Simulation summary

When Al3BN4 (P-43m) (+2.4% biaxial strain in the (001) plane) is calculated with DFT (PBEsol), the total (electronic + ionic) dielectric constant is 10.
We ran DFT (PBEsol) on 8H-SiC (+1% biaxial strain in the (0001) plane) and found that its total (electronic + ionic) dielectric constant is 11. When unstrained SiC (α, P63mc) is measured, the static permittivity is 9.7 (static (0 Hz)).
We ran DFT-LDA on CdBaPF (P4/nmm) (+4.5% biaxial strain in the (001) plane, other dimensions held) (remark: doubtful) and found that its total (electronic + ionic) dielectric constant is 25.
We ran r2SCAN meta-GGA on rock-salt LiBr (+5.4% shear strain between [001] and [110]) and found that its total (electronic + ionic) dielectric constant is 14. Experiment gives unstrained LiBr (Fm-3m) a static permittivity of 13.23 (293 K).
We ran DFT (PBE) on InSc3YN5 (R3m) and found that its total (electronic + ionic) dielectric constant is 60.
We ran DFT (PBEsol) on vacancy-ordered double perovskite Cs2PtBr6 (Fm-3m) (remark: doubtful) and found that its total (electronic + ionic) dielectric constant is 7.
We ran DFT (PBEsol) on wurtzite LiCl (-1.6% biaxial strain in the (0001) plane) and found that its total (electronic + ionic) dielectric constant is 4. When unstrained LiCl (Fm-3m) is measured, the static permittivity is 11.95.
We ran DFT (PBEsol) on MgZnSSe (P3m1) and found that its total (electronic + ionic) dielectric constant is 8.
We ran DFT (PBEsol) on TaGaBa2O6 (Fm-3m) and found that its total (electronic + ionic) dielectric constant is 27.
We ran DFT (PBEsol) on GaCu2InO4 (P-3m1) (remark: doubtful) and found that its total (electronic + ionic) dielectric constant is 10.
We ran DFT (PBEsol) on willemite-II Si3N4 (I-43d) and found that its total (electronic + ionic) dielectric constant is 10. Experimentally, Si3N4 (amorphous) has a static permittivity of 7 (low-frequency).
We ran DFT (PBEsol) on zinc-blende InP (F-43m) (remark: doubtful) and found that its total (electronic + ionic) dielectric constant is 15. Measurements on it find a static permittivity of 12.4 (300 K).